Within AM05, the (11-20) surface of trigonal ordered Mg0.5Zn0.5Se (P3m1, trigonal) (d_slab = 6.1 Å) is found to have an ionisation energy of 5.98 eV.

Within DFT-PBE, the (11-20) surface of Pb2SSe (R-3m) (4.3 Å film) is found to have an ionisation energy of 4.82 eV.

Within DFT-r2SCAN, the (111) surface of silicon (hydrogen-terminated film, 15.7 Å thick) is found to have an ionisation energy of 4.90 eV.

Within PBE0@PBE, the (111) surface of cubic strontium fluoride (d_slab = 10.0 Å) is found to have an ionisation energy of 9.91 eV. In experiments on SrF2 (Fm-3m), the ionisation energy is 10.96 eV (printed as work function, counted from valence band top).

The (11-20) surface of Al2NP (P3m1) (7.0 Å film) was studied in DFT-PBEsol, where its ionisation energy equals 5.34 eV.

An ultrathin sheet of monoclinic tungsten sulfoselenide (C2/m, monoclinic) (2 ML) was studied in DFT-PBE, where its ionisation energy equals 5.01 eV.

The (10-10) surface of 2H-silicon carbide (hydrogen-terminated film, 13.3 Å thick) was studied in r²SCAN+D4, where its ionisation energy equals 5.11 eV.

Within DFT-PBE, the (100) surface of ZrO2 (P42/nmc) (7.2 Å film) is found to have an ionisation energy of 6.02 eV.

Within DFT-r2SCAN, the (010) surface of In3PAsSb (Cm) (8.7 Å film) is found to have an ionisation energy of 5.11 eV.

Within PBE+D3(BJ), an ultrathin sheet of hexagonal tungsten disulfide (P63/mmc, hexagonal) (3 ML) is found to have an ionisation energy of 5.12 eV. When WS2 (R3m) is measured, the ionisation energy is 5.74 eV (film, 1 layer).

An ultrathin sheet of rhombohedral SnBiSbTe4 (R3m, rhombohedral) (1 layer thick) was studied in DFT (LDA), where its ionisation energy equals 5.12 eV.

Within r²SCAN+D3(BJ), a sheet of Janus SnSSe (P3m1) (2 layers) (remark: doubtful) is found to have an ionisation energy of 6.18 eV.

The (100) surface of theta-alumina (d_slab = 5.8 Å) was studied in DFT-PBE, where its ionisation energy equals 6.97 eV.

Within rSCAN, the (11-20) surface of wurtzite beryllium selenide (d_slab = 11.0 Å) is found to have an ionisation energy of 6.39 eV.

Within PBE0@PBE, a sheet of α-MoO3 (Pnma) (1 layer) is found to have an ionisation energy of 9.97 eV. In experiments on MoO3 (Pnma), the ionisation energy is 9.5 eV.

A neutral Hf vacancy (next to 4 S and 2 Se) in a sheet of HfSSe (27-atom cell) was studied in DFT-PBE (remark: doubtful), where its ionisation energy equals 6.34 eV.

Within DFT-PBE, the (10-10) surface of 2H-gallium phosphide (d_slab = 10.0 Å) is found to have an ionisation energy of 5.25 eV. In experiments on GaP (F-43m), the ionisation energy is 6 eV (approximate).

A (110)-oriented film of SrCaPBr (ca. 9 Å thick, in the ordered crystal's own setting) was studied in DFT-PBE, where its ionisation energy equals 3.29 eV.

The (010) surface of monoclinic K2BiSbTe4 (C2/m, monoclinic) (d_slab = 6.7 Å) was studied in DFT-PBEsol, where its ionisation energy equals 4.20 eV.

Within DFT-PBEsol, the (001) surface of PdAs2 (Pa-3) (6.0 Å film) is found to have an ionisation energy of 4.93 eV.

The (11-20) surface of trigonal ordered GaP0.5As0.5 (P3m1, trigonal) (d_slab = 7.8 Å) was studied in PBE+D4, where its ionisation energy equals 5.26 eV.

Within PBE+D3(BJ), an ultrathin sheet of monoclinic HfSnS4 (C2/m, monoclinic) (3 ML) is found to have an ionisation energy of 6.48 eV.

The (010) surface of monoclinic cobalt diphosphide (P21/c, monoclinic) (d_slab = 11.1 Å) was studied in r²SCAN+rVV10, where its ionisation energy equals 5.39 eV.

Te incorporated on the Se sublattice in a sheet of ordered In0.5Ga0.5S0.5Se0.5 (on 1 of 9 sublattice sites) was studied in HSEsol (remark: doubtful), where its ionisation energy equals 6.49 eV.

An ultrathin sheet of monoclinic Sb3GaSeS3Te2 (Cm, monoclinic) (2 ML) was studied in r²SCAN+D4 (remark: doubtful), where its ionisation energy equals 5.78 eV.

The (010) surface of TiO2 (Pnma) (7.5 Å film) was studied in DFT-PBEsol, where its ionisation energy equals 7.74 eV. Measurements on TiO2 (phase not stated) find an ionisation energy of 7.3 eV.

Within PBE0@PBE, a sheet of In5GaTe4Se2 is found to have an ionisation energy of 6.26 eV.

Within PBE+D3, the (010) surface of orthorhombic silica (Pna21, orthorhombic) (d_slab = 14.3 Å) is found to have an ionisation energy of 8.12 eV. When SiO2 (amorphous) is measured, the ionisation energy is 9.4 eV.

The (0001) surface of beta-Ge3N4 (P63/m) (4.6 Å film) was studied in HSE06@PBE, where its ionisation energy equals 6.91 eV.

The (100) surface of tetragonal hafnium oxide (d_slab = 3.6 Å) was studied in HSE06@PBE, where its ionisation energy equals 7.34 eV.

The (110) surface of zinc-blende BP (F-43m) (16.0 Å film) was studied in rev-vdW-DF2, where its ionisation energy equals 5.69 eV.

The (11-20) surface of trigonal SnGe2Se3 (P3m1, trigonal) (d_slab = 8.0 Å) was studied in DFT-PBE, where its ionisation energy equals 4.71 eV.